Calculated properties

According to MACE-MPA-0 (machine-learned potential), TaAl3 (space group Fm-3m, No. 225) has a volume of 16.2 Å³/atom. Experiment gives TaAl3 (I4/mmm) a volume of 15.75 Å³/atom (293 K, diffraction).

At the PET-OMat-S (machine-learned potential) level, ZrNi4Sb (space group F-43m, No. 216) (+2.4% (001) biaxial strain) shows a volume of 14.1 Å³/atom.

At the PBEsol level, BaCuBiS3 (space group P21/m) shows a volume of 24.4 Å³/atom.

At the SevenNet-0 (machine-learned potential) level, YSc2Ga2N5 (space group R3m, No. 160) shows a volume of 11.4 Å³/atom.